Calculated properties

ZrTaC2 (P-3m1) was studied in r2SCAN, where its unit-cell parameter a equals 3.238 Å, its cell length c equals 15.88 Å, its mass per unit volume equals 10.23 g/cc and its mean NN distance equals 2.274 Å.

SrAuSi2 (Cmcm) was studied in r2SCAN+SOC (remark: doubtful: it includes the strain energy of another functional's geometry), where its heat of formation equals -0.50 eV/atom.

Within r2SCAN, Zr3O (R-3c) (+3% isotropic strain within the (11-20) plane) is found to have a unit-cell parameter a of 5.739 Å, a cell length c of 16.05 Å, a mass per unit volume of 6.520 g/cc, a mean NN distance of 2.277 Å, a shortest Zr–X distance (X in the first shell) of 2.250 Å and a longest Zr bond length in the first coordination shell of 2.357 Å. In the lab, unstrained Zr3O (R-3c) shows a = 5.63, c = 15.592 Å (diffraction).

scheelite-type YVO4 (I41/a) was studied in HSE06, where its unit-cell parameter a equals 5.019 Å, its cell length c equals 11.20 Å, its mass per unit volume equals 4.799 g/cc, its mean NN distance equals 1.819 Å, its shortest O–X distance (X in the first shell) equals 1.712 Å and its longest O bond length in the first coordination shell equals 1.712 Å. As measured, it has a = 5.032, c = 11.233 Å (powder, synchrotron X-ray diffraction). As measured, YVO4 (zircon, I41/amd) has a density of 4.25 g/cm³ (calculated from X-ray cell).

NaLaNiCuAs2 (P-6m2) (-0.8% isotropic strain within the (0001) plane) was studied in PBEsol, where its mean atomic volume equals 19.6 Å³/atom.

Within WC, ScCoC (P42/mmc) (spins alternating (100) planes) (remark: doubtful: it includes the strain energy of another functional's geometry) is found to have a total energy with respect to the ferromagnetically initialised solution of 1.63 meV per Co atom.

In2Al4As5Bi (P3m1) was studied in r2SCAN, where its calculated direct gap Eg,dir equals 0.226 eV.

InAl3PBi3 (Pmm2) was studied in SCAN+rVV10, where its mean density of states in a window of roughly ±0.2 eV centred on EF equals 0.033 states/eV per atom.

GaAl4As5 (I-4m2) (ε_[110] = +2%, uniaxial) was studied in PBEsol, where its mh* (harmonic average over directions) equals 0.201 m_e, its total energy per atom referenced to zero strain equals 2.092 meV atom⁻¹ and its uniaxial stress σ (positive in tension) equals 1.518 GPa.

Sc2Ir3Pb2 (R3m) was studied in MACE-MPA-0 (machine-learned potential), where its min. optical phonon freq. at Γ (imag. as negative) equals 59.16 1/cm.

C18H10Cl2O2Te2 (P-1) was studied in HSE06+D3(BJ) (remark: doubtful), where its mh* (harmonic average over directions) equals 3.030 m_e.

In2AlGaP2As2 (Cmm2) was studied in r2SCAN, where its mean atomic volume equals 24.2 Å³/atom.

Within LDA, CaMnAsH (P4/nmm) (at 5 GPa) is found to have a mean density of states in a window of roughly ±0.2 eV centred on EF of 0.363 states/eV per atom, a DOS spin polarization near EF of -24.15 %, a highest spin moment of any atom of 1.573 Bohr magnetons, a magnetocrystalline anisotropy per atom (positive favours an easy axis over an easy plane) of 0.070 meV atom⁻¹, a MAE density (easy axis if positive) of 0.815 MJ/m³ and an orbital magnetic moment of the most magnetic element of 0.042 Bohr magnetons.

ZrPtS3Se (Pm) was studied in vdW-DF-cx, where its average electron effective mass equals 0.45 m_e.

PdAl2 (Fm-3m) (-1.5% biaxial strain in the (110) plane) was studied in r2SCAN-L, where its mean density of states in a window of roughly ±0.2 eV centred on EF equals 0.388 states/eV per atom, its ⟨vF⟩ equals 10.41 10⁵ m/s, its total energy per atom referenced to zero strain equals 3.678 meV atom⁻¹ and its average in-plane normal stress (+ tensile, − compressive) equals -2.425 GPa.

Within r2SCAN, NaBaHgBi (F-43m) (+1.5% isotropic strain within the (111) plane) is found to have a total energy per atom referenced to zero strain of 1.500 meV atom⁻¹ and an average in-plane normal stress (+ tensile, − compressive) of 0.568 GPa.

Hf2PtGe (P21/m) (+0.5% biaxial strain in the (001) plane) was studied in PBEsol, where its mean density of states in a window of roughly ±0.2 eV centred on EF equals 0.649 states/eV per atom, its total energy per atom referenced to zero strain equals 0.644 meV atom⁻¹ and its average in-plane normal stress (+ tensile, − compressive) equals 0.980 GPa.

Within rVV10, C3Se8 (P-1) is found to have a bulk elastic modulus of 18 GPa.

Within HSE06, Li2LuMnSe4 (P2/m) is found to have a calculated energy gap of 0.00 eV.

Within HSE06+D3, Sb2AsS2 (C2/m) (+4.5% isotropic strain within the (100) plane) is found to have a calculated energy gap of 0.86 eV.

C5H8Cl8Nb2O5 (P21/c) was studied in rVV10, where its mean atomic volume equals 15.7 Å³/atom. When C5H8Cl8Nb2O5 (P21/c) is measured, the volume is 15.98 Å³/atom (173 K, diffraction).

Within EAM (force field), CoPt2Pd5 (I4/mmm) is found to have a mean atomic volume of 14.3 Å³/atom.

Within PBEsol, Hf2PdN (Cmcm) (remark: without LO-TO splitting) is found to have a highest optical phonon frequency at Γ of 545 1/cm.

Within PBEsol, MoPt3Ni (C2/c) is found to have a mean density of states in a window of roughly ±0.2 eV centred on EF of 0.964 states/eV per atom.